Computed values

At the optB86b-vdW level, trigonal RuCo<sub>2</sub>Ag intermetallic in P3m1 (at 6 GPa) shows a magnetization M of 0.7 μB/atom.

At the SCAN level, trigonal ReWSe<sub>2</sub>Te<sub>2</sub> in P3m1 shows a magnetization M of 0.2 μB/atom.

According to PBEsol+U+SOC, Cs<sub>2</sub>KCuF<sub>6</sub> double perovskite has a magnetization M of 0.2 μB/atom.

In the lab, unstrained CoFe (CuZn type, Pm-3m) shows a saturation moment per atom of 2.35 μB (0 K, ordered state). According to HISS, CsCl-type CoFe (-2.4% biaxial strain in the (110) plane) has a magnetization M of 2.5 μB/atom.

At the TASK level, cubic CrAg<sub>3</sub>S<sub>4</sub> (chromium silver sulfide) in P-43m shows a magnetization M of 0.1 μB/atom.

At the r²SCAN+rVV10 level, trigonal RuTeF in P3m1 shows a magnetization M of 0.3 μB/atom.

According to PBEsol+SOC, monoclinic MnNi<sub>2</sub> intermetallic in C2/m (remark: not the ground state) has a magnetization M of 1.5 μB/atom.

According to HISS, MnAu2Ga in Fm-3m (+2.4% uniaxial strain along [110]) has a magnetization M of 1.1 μB/atom.

According to PBEsol+SOC, trigonal CeZrPd<sub>2</sub>Sb<sub>2</sub> (cerium zirconium palladium antimonide) in P-3m1 (remark: not the ground state) has a magnetization M of 0.1 μB/atom.

According to DFT (PBEsol), FeCo2Zn in Fm-3m has a magnetization M of 1.2 μB/atom.

At the DFT (PBEsol) level, FeIr4 in R-3m shows a magnetization M of 0.5 μB/atom.

According to LDA (VWN), cubic TiCo<sub>4</sub>Ga intermetallic in F-43m has a magnetization M of 0.3 μB/atom.

At the DFT (PBEsol) level, triclinic AgMnInS<sub>3</sub> (silver manganese indium sulfide) in P1 (+2% biaxial strain in the (001) plane) shows a magnetization M of 0.0 μB/atom.

At the MS-PBEl level, monoclinic CsVS<sub>2</sub> (cesium vanadium sulfide) in C2/c shows a magnetization M of 0.0 μB/atom.

According to DFT (LDA), SrMn2Sb2 in P-3m1 (remark: not the ground state) has a magnetization M of 0.9 μB/atom.

According to r²SCAN-L, cubic TiIrCoAl intermetallic in F-43m (on the lattice of HfIrCoAl) has a magnetization M of 0.2 μB/atom.

According to PBEsol+SOC, rhombohedral NaLi<sub>2</sub>MoF<sub>6</sub> (sodium lithium molybdenum fluoride) in R-3 (+3% uniaxial strain along [0001]) has a magnetization M of 0.3 μB/atom.

According to DFT (r2SCAN), tetragonal VNi<sub>3</sub> intermetallic in I4/mmm (on the lattice of TaNi3) has a magnetization M of 0.0 μB/atom.

At the DFT (r2SCAN) level, MnAg2AuS4 in I-42m (-0.5% biaxial strain in the (001) plane) shows a magnetization M of 0.3 μB/atom.

According to DFT (PBEsol), monoclinic Na<sub>2</sub>TiCrSe<sub>4</sub> (sodium titanium chromium selenide) in P2/m has a magnetization M of 0.5 μB/atom.

When VPt3 (Pm-3m) is measured, the saturation moment per atom is 0.025 μB (4.2 K, high-field magnetization to 150 kOe). According to hybrid DFT (HSE06), Cu3Au-type VPt<sub>3</sub> has a magnetization M of 0.4 μB/atom.

At the vdW-DF level, tetragonal Fe<sub>2</sub>PtPd intermetallic in P4/mmm shows a magnetization M of 1.7 μB/atom.

At the rVV10 level, Mo2PdTe3Se3 in R3 (remark: doubtful) shows a magnetization M of 0.1 μB/atom.

At the HISS level, triclinic MnCr<sub>2</sub>Se<sub>4</sub> (manganese chromium selenide) in P-1 (-3% biaxial strain in the (001) plane) (remark: doubtful) shows a magnetization M of 0.0 μB/atom.